Computed values

hexagonal AuNi₂Sn (P6̄m2) | PBEsol | density ρ 11.15 g/cm^3 | mean NN distance 2.513 Å | lattice parameter a 3.883 Å | unit-cell parameter c 4.941 Å | avg. NN distance at the Ni site (8 neighbors) 2.537 Å
orthorhombic InGaPAs (I2₁2₁2₁) | PBE | compression modulus 60 GPa
monoclinic ordered WSe₁.₂₅Te₀.₇₅ (Cm) | SevenNet-0+D3(BJ) (machine-learned potential) | Voigt–Reuss–Hill shear modulus 15.97 GPa | aggregate Young's modulus Y (VRH) 43.79 GPa | Voigt-Reuss-Hill Poisson ratio ν_VRH 0.371
β-Co | PBEsol | density of states at the Fermi level 1.162 states/eV per atom | avg. Fermi velocity vF 3.837 10⁵ m/s | spin polarization near EF -74.48 % | largest atomic spin magnetic moment 1.690 Bohr magnetons [experimental value: Co (cubic close-packed (fcc), nanocrystalline, Fm-3m): ordered moment 1.8 μB (film, 21.6 nm, for Co, 300 K, SQUID magnetometry)]
Li2TaNbO6 (R-3), -3.6% uniaxial strain along [0001], other dimensions held | rSCAN | CBM effective mass 0.67 m₀
monoclinic Si₈CGe₇ (C2), +1.5% (001) biaxial strain, out-of-plane dimension fixed | GFN1-xTB (tight binding) | hole effective mass (harmonic mean over directions) 0.277 m₀ | strain-induced change in total energy 5.874 meV per atom | direction-averaged in-plane stress σip (positive for tension) 2.835 GPa
CrMnPGe (Cm) | LDA (remark: doubtful: it includes the strain energy of another functional's geometry) | formation enthalpy -0.33 eV per atom
orthorhombic In₃Ga₂N₄As (Imm2) | PBEsol | average volume per atom 15.8 Å^3/atom
Mg4VN4 (P-43m), +2.4% biaxial strain in the (110) plane | LAK | magnetic moment 0.11 Bohr magnetons per atom
rhombohedral Ag₆CuVF₁₂ (R3̄) | PBE+U | average volume per atom 15.7 Å^3/atom
orthorhombic PbSnAsF (Amm2) | rev-vdW-DF2 | density ρ 7.122 g/cm^3 | mean NN distance 2.730 Å | lattice parameter a 3.787 Å | b 3.803 Å | unit-cell parameter c 13.59 Å | avg. NN distance at the As site (5 neighbors) 2.867 Å
tetragonal CaSrSn₂O₆ (P4/mmm) | PBE0 | computed bandgap energy 3.48 eV